DFT results

At the HSE06 hybrid DFT level, InGa2P3 (space group P3m1) shows a computed E_g^dir of 1.926 eV.
At the DFT (PBEsol) level, Sr2HfRuO6 (space group I4/m) shows a volume per atom of 12.7 Å3/atom.
According to PBE0, In3P2As (space group P3m1) has a computed E_g^dir of 1.861 eV.
At the DFT (PBE) level, Li2NbSbO6 (space group R-3) shows a computed E_g^dir of 3.131 eV.
At the DFT (PBE) level, SnAs2S2Te2 (space group I-4m2) shows a volume per atom of 25.7 Å3/atom.
According to DFT (PBE), Fe3Ni4Hg (space group Pmmm) ((001) plane strained biaxially by +0.8%) has a volume per atom of 12.5 Å3/atom.
At the DFT (PBE) level, TiSi5C6 (space group R3) shows an average electron effective mass of 0.70 m_0.
At the MACE-MPA-0 (machine-learned potential) level, β-titanium (pressure: 5 GPa) shows a volume per atom of 16.2 Å3/atom. Measurements on Ti (Im-3m) at ambient pressure find a volume of 17.68 Å³/atom (298 K, diffraction).
At the MACE-MPA-0 (machine-learned potential) level, Mo2Ru2NiSi4 (space group P3m1) (remark: doubtful: it relaxed to a cell whose proportions differ from the given one's by over 8%) shows a formation energy per atom of -0.05 eV atom⁻¹.
At the DFT (PBEsol) level, CoPd2NiGe4 (space group Pm) ((001) plane strained biaxially by -1.5%) shows a volume per atom of 14.2 Å3/atom.
At the r2SCAN meta-GGA level, LiCaCoF6 (space group Cc) shows a net spin moment of 0.44 μB per atom.
At the DFT (PBEsol) level, rock salt tin antimonide shows a volume per atom of 28.2 Å3/atom. Experimentally, it has a volume of 28.79 Å³/atom (diffraction).
According to HSEsol, LaTaO4 (space group P-4m2) has a computed E_g^dir of 4.118 eV.
At the optB88-vdW level, W2MoSi6 (space group C222) (uniaxial strain ∥ [001]: -1.5%) shows a softest optical mode frequency at q = 0 (negative if unstable) of 146.2 cm⁻¹.
According to HSE06 hybrid DFT, a two-dimensional (2D) nanosheet of HfSeTe (remark: doubtful) has an E_vac − E_VBM of 5.68 eV.
According to DFT (PBEsol), CdGa5 (space group P-6m2) has a N(E) within ~0.2 eV of E_F of 0.354 states/eV per atom.
At the LAK level, InAl2P3 (space group P3m1) (+2% uniaxial strain along [1-100], other dimensions held) shows a computed E_g^dir of 2.610 eV.
At the PET-MAD-S 1.6 (machine-learned potential) level, K2GeBr6 (space group P4/mnc) shows a volume per atom of 30.9 Å3/atom.
At the r2SCAN meta-GGA level, Ge2N2O (space group Cmc21) (-1.5% uniaxial strain along [001], other dimensions held) shows an average electron effective mass of 0.32 m_0.
According to rSCAN, Li2TaNbO6 (space group R-3) has a computed band gap of 3.06 eV.
At the DFT (PBE) level, PtPdSi2 (space group Pmc21) (+3% biaxial strain in the (001) plane, other dimensions held) shows a N(E) within ~0.2 eV of E_F of 0.268 states/eV per atom.
According to DFT (PBE), A15 Nb3Pt (space group Pm-3n) ((111) plane strained biaxially by -3%) has a N(E) within ~0.2 eV of E_F of 1.129 states/eV per atom.
At the DFT (PBE) level, wurtzite CdS (space group P63mc) shows a volume per atom of 26.0 Å3/atom. Experimentally, CdS (P63mc) has a volume of 25.12 Å³/atom (diffraction).
At the DFT (PBE) level, vanadium dioxide (space group P42/mnm) (using the NbO2 cell parameters) shows a N(E) within ~0.2 eV of E_F of 0.651 states/eV per atom and a spin polarisation near the Fermi level of 99.81 %.
According to r2SCAN+rVV10, luzonite-type In0.75Ga0.25As (space group P-43m) (remark: doubtful: it includes the strain energy of another functional's geometry) has a formation energy per atom of -0.36 eV atom⁻¹.
At the DFT-LDA level, B8N7As (space group Fmm2) shows a formation energy per atom of -0.97 eV atom⁻¹.
According to PET-OMat-S (machine-learned potential), CrMoN2 (space group P-3m1) has an elastic stiffness c44 of 246.6 GPa.
According to DFT (PBEsol), Ga3Li (space group Pm-3m) has a volume per atom of 15.9 Å3/atom.
At the DFT (PBEsol) level, Zn6Se3TeS2 (space group P2) shows a formation energy per atom of -0.50 eV atom⁻¹.
At the MACE-MPA-0+D3(BJ) (machine-learned potential) level, barium hydride (space group P42/mnm) shows a formation energy per atom of -0.40 eV atom⁻¹. When BaH2 (Pnma) is measured, the formation enthalpy is -40.8 kcal/mol (298 K).
According to r2SCAN meta-GGA, Hf2ZrNbN4 (space group Cmmm) (-3% uniaxial strain along [001]) has a N(E) within ~0.2 eV of E_F of 0.340 states/eV per atom, a strain energy of 12.51 meV per atom and an applied uniaxial stress (σ > 0 for tension) of -11.76 GPa.
At the DFT (PBE) level, hexagonal-diamond germanium shows a softest optical mode frequency at q = 0 (negative if unstable) of 52.97 cm⁻¹.